Crystal, Space group, System, Theory, Remark, Result, lab value
TiNb5Mo6, Immm, -, r²SCAN, -, lattice parameter a 4.536 angstrom; unit-cell edge length b 6.419 angstrom; lattice parameter c 13.61 angstrom; density ρ 9.117 g/cc; ⟨dNN⟩ 2.771 angstrom; minimum atomic pair distance r_min 2.759 angstrom, -
CrMoCN(11-20), P-3m1, 5.5 Å film, r²SCAN+rVV10, doubtful, vacuum work function 4.29 eV, -
CdGeO3 (cadmium metagermanate), C2/c, "(001) facet, 10.5 Å film", PBEsol, -, surface energy γ 0.84 J m-2, -
Mg3Y2Si3N8, Pm, "neutral N vacancy (site 1 of 6), 32-atom cell", LDA, "doubtful: the moment doesn't fit the electron count, so bands are partly filled on this k-mesh", net spin magnetic moment per cell 0.886 μB; largest on-site spin moment 0.188 μB, -
Al2SnTe, I-42d, "neutral Al antisite on the Te site, 32-atom cell", HSE06, -, theoretical maximum bandgap in the neighbourhood of the Fermi energy 0.644 eV; theoretical energy separation between the highest filled and lowest empty states 0.000 eV; net spin magnetic moment per cell 1 μB; largest on-site spin moment 0.056 μB, -
VO2 (vanadium(IV) oxide), -, "(110) thin film, about 13 Å thick", r²SCAN, -, vacuum work function 5.74 eV, -
In2MnZr2S6, C2/m, "neutral Cu in an interstitial position, 33-atom cell", PBEsol, not the ground state, net spin magnetic moment per cell 14 μB; largest on-site spin moment 4.069 μB, -
Heusler MgNi2In, Fm-3m, "substitutional Sn impurity at the Mg site, 1 in 8", PET-MAD-S 1.6 (machine-learned potential), -, ΔE_sub 0.40 eV, -
CaRuSn(100), P4/nmm, 13.5 Å film, r²SCAN, -, ⟨dNN⟩ 2.748 angstrom; slab thickness between the outermost nuclei 11.41 angstrom; minimum atomic pair distance r_min 2.606 angstrom, -
ThIn2PbTe4, P2/m, "substitutional I impurity at the Te site (next to 3 In, 2 Pb and 1 Th), 1 in 16", TM, doubtful: it includes the strain energy of another functional's geometry, ΔE_sub 0.05 eV, -
Zr5AgIn4(101), P4/mmm, 9.2 Å film, HSE06, -, theoretical band gap Eg 0.00 eV, -
HSbS2, P-1, "neutral vacant S site (next to 1 H), 32-atom cell, from the pure elements", rVV10, -, defect formation enthalpy ΔHf 1.33 eV, -
K2NaP, P63mc, -, PBEsol, doubtful: the gap is so narrow that the bands may be inverted, orientationally averaged effective hole mass (harmonic average) 1.339 mₑ, -
FeW7B4, C2/m, close pair, HSE06, doubtful: it includes the strain energy of another functional's geometry, binding energy Eb of the defect pair (negative for attraction) -0.061 eV, -
1T-titanium disulphide, P-3m1, "substitutional Sb impurity at the S site, 1 in 18", HSE06+D3(BJ), -, ΔE_sub 2.65 eV, -
full-Heusler Rh2NiSn, -, -, PBEsol+DMFT, -, maximum long-time d-shell magnetic moment in the paramagnetic phase 0.742 μB; largest unscreened (instantaneous) d-shell local moment 1.152 μB, -
rhombohedral β-CuCNS, -, "substitutional Ru impurity at the Cu site, 1 in 8", HSEsol, -, theoretical maximum bandgap in the neighbourhood of the Fermi energy 1.879 eV; theoretical energy separation between the highest filled and lowest empty states 1.879 eV; net spin magnetic moment per cell 3 μB; largest on-site spin moment 1.746 μB, "undoped CuCNS (beta, hexagonal (rhombohedral), R3m): band gap = 3.6 eV (powder, UV-visible absorption)"
IrGaAl4(010), I41/amd, 6.3 Å film, HSE06, -, vacuum work function 4.52 eV, -
Cd3Y3PtCu2, P-62m, -, PBEsol, -, reflectivity R(λ = 589 nm) 57.56 %; refractive index at 589 nm 2.300; k at 589 nm 3.285; refractive index at 193 nm 1.065; k at 193 nm 1.687, -
Y2BiSbO6, R3, -, r²SCAN, -, density ρ 5.781 g/cc; lattice parameter a 6.194 angstrom, -
IrNi2(001), I4/mmm, 10.3 Å film, PET-OMAD-S (machine-learned potential), -, surface energy γ 2.27 J m-2, -
InTe, C2/m, "neutral Te vacancy (site 2 of 3), 36-atom cell, In-rich", r²SCAN+D4, doubtful: it includes the strain energy of another functional's geometry, defect formation enthalpy ΔHf 1.30 eV, -
A15 Nb3Ir, -, -, rev-vdW-DF2, -, average DOS within approximately ±0.4 eV of the Fermi level 0.760 states/eV per atom, -
Ca2LaTaO6, R-3, "substitutional Zr impurity at the Ta site, 1 in 7", optB88-vdW, "doubtful: the moment doesn't fit the electron count, so bands are partly filled on this k-mesh", net spin magnetic moment per cell 0.879 μB; largest on-site spin moment 0.072 μB, -
Ni3ZnSi2, P6/mmm, -, PBEsol+DMFT, -, maximum long-time d-shell magnetic moment in the paramagnetic phase 0.034 μB; largest unscreened (instantaneous) d-shell local moment 0.948 μB, -
RbCuMnS2, I-4m2, -, HLE17, -, net spin moment 1.00 μB per atom, -
Ca3RhFeO6, R-3c, "neutral Fe antisite on the Rh site, 44-atom cell", HSE06, -, average outward displacement of the defect's nearest neighbors -0.016 angstrom; maximum atomic displacement in the host lattice 0.045 angstrom, -
La8SbP3Te4, R-3m, -, vdW-DF-cx, -, average DOS within approximately ±0.4 eV of the Fermi level 0.427 states/eV per atom, -
V4CP2N, P-3m1, -, TM, -, average DOS within approximately ±0.4 eV of the Fermi level 0.623 states/eV per atom, -
TaPtSe3Te, Cm, -, r²SCAN+D3(BJ), -, "lattice parameter a 14.01 angstrom; unit-cell edge length b 3.640 angstrom; lattice parameter c 6.153 angstrom; density ρ 8.708 g/cc; ⟨dNN⟩ 2.543 angstrom; ∠(a, c) of the conventional cell 115.8 deg", -
MnCo5Ga6(001), Immm, 6.0 Å film, r²SCAN, doubtful, surface energy γ 1.39 J m-2, -
BeO (beryllium monoxide), P63/m, "neutral O interstitial, 36-atom cell, Be-rich", HSE06, doubtful: it includes the strain energy of another functional's geometry, defect formation enthalpy ΔHf 8.17 eV, -